Ag$_{2}$InGaSeTe$_{3}$ (P1), under 6 GPa pressure
functional: HSE06
remark: doubtful: this method may have relaxed the cell to another structure than the given one
volume: 27.6 Å³ per atom

niobium(II) oxide (NbO) (Pm$\bar{3}$m), under 10 GPa pressure
functional: r²SCAN+D3(BJ)
calculated band gap: 0.00 eV
measured: NbO (Pm-3m) at ambient pressure: band gap 0 eV (a metal, no gap)

InAl4Sb5 (Imm2)
functional: PBEsol
remark: doubtful
mean electronic relative permittivity: 12.79
mean lattice thermal conductivity at 300 K: 15.21 W/(m K)
mean lattice thermal conductivity at 300 K with a single isotope of each element: 15.34 W/(m K)
long-wavelength refractive index (mean over directions): 3.577

SrCaBi$_{2}$F$_{10}$ (C2)
functional: PBEsol
volume: 13.9 Å³ per atom

ScZn$_{2}$ (P6/mmm)
functional: PBEsol
lowest optical phonon at the zone centre (negative if imaginary): 115.4 cm⁻¹

La$_{2}$Rh (R$\bar{3}$m)
functional: LDA
remark: doubtful: it relaxed to a cell whose proportions differ from the given one's by over 8%
energy of formation: -0.49 eV per atom

SnHfS$_{4}$ (R3m)
functional: r²SCAN+rVV10
hole mass (harmonic mean over directions): 0.614 m_e

Al$_{3}$As$_{2}$Sb (I$\bar{4}$m2)
functional: r2SCAN
energy of formation: -0.47 eV per atom

Ba2Mg (I4/mmm), on the lattice of Ba2Al
functional: HSE06
density of states within about 0.2 eV of the Fermi level: 0.997 states/eV per atom
mean Fermi velocity: 4.109 10⁵ m/s

NbPtGe (P6$_{3}$mc), lattice fixed to that of ZrPtGe
functional: r2SCAN
resistivity times mean free path, ρλ (along c): 8.057 10⁻¹⁶ Ω m²

tetragonal VIr
functional: PBEsol
density of states within about 0.2 eV of the Fermi level: 1.063 states/eV per atom
mean Fermi velocity: 4.557 10⁵ m/s

Ru$_{3}$Pt (Pm$\bar{3}$m), lattice fixed to that of Fe$_{3}$Pt
functional: PBEsol+DMFT
largest lasting moment of a d shell in the paramagnet: 0.130 μB
largest instantaneous moment of a d shell: 1.570 μB
mass enhancement of the quasiparticles: 1.192

RbAlPH (P6$_{3}$mc), +3% (0001) biaxial strain, out-of-plane dimension fixed
functional: B3LYP+SOC
remark: without LO-TO splitting
top optical phonon: 1656 cm⁻¹

MgZrIrTl (F$\bar{4}$3m)
functional: PET-OMat-S (machine-learned potential)
energy of formation: -0.24 eV per atom

Mg$_{3}$CuGa$_{2}$Al$_{3}$ (P$\bar{6}$2m)
functional: PBEsol
lowest optical phonon at the zone centre (negative if imaginary): 122.2 cm⁻¹
resistivity from phonons at 300 K (in the basal plane): 11.41 μΩ cm
resistivity from phonons at 300 K (along c): 7.671 μΩ cm
electron-phonon coupling constant λ: 0.350
electrons' mean free path at 300 K: 13.33 nm

B$_{5}$N$_{2}$As$_{3}$ (R3m), under 3 GPa pressure
functional: HSE06
remark: doubtful
calculated smallest direct gap: 0.426 eV

Nb3Pd2 (I4/mmm)
functional: PBEsol
remark: without LO-TO splitting
top optical phonon: 238 cm⁻¹

ordered Mg$_{0.75}$Cd$_{0.25}$O (P$\bar{6}$m2)
functional: AM05
mean electron mass: 0.28 electron masses

Zr$_{3}$HfCN$_{3}$ (P4mm)
functional: r2SCAN
density of states within about 0.2 eV of the Fermi level: 0.303 states/eV per atom

RbClF (I4/mmm)
functional: TPSS
energy of formation: -1.82 eV per atom

C$_{5}$P$_{4}$ (R3c)
functional: r2SCAN
remark: doubtful: it includes the strain energy of another functional's geometry
energy of formation: 1.12 eV per atom

La$_{4}$Y$_{2}$SnSiC$_{2}$ (I4/mmm)
functional: PET-MAD-S 1.6 (machine-learned potential)
shear modulus (Hill average): 45.92 GPa
Young's modulus (Hill average): 113.6 GPa
highest zone-centre vibration of the computed cell: 455.0 cm⁻¹
Poisson's ratio (Hill average): 0.237
longitudinal speed of sound in a polycrystal: 4.791 km/s
transverse speed of sound in a polycrystal: 2.812 km/s

HfRh$_{2}$Zn (Pmmm), lattice fixed to that of TaRh$_{2}$Zn
functional: PBEsol
density of states within about 0.2 eV of the Fermi level: 0.299 states/eV per atom
mean Fermi velocity: 6.010 10⁵ m/s
Drude plasma energy (mean over directions): 5.017 eV
resistivity times mean free path, ρλ (mean over directions): 13.98 10⁻¹⁶ Ω m²

Y$_{3}$C (Immm)
functional: PET-OMat-S (machine-learned potential)
volume: 25.5 Å³ per atom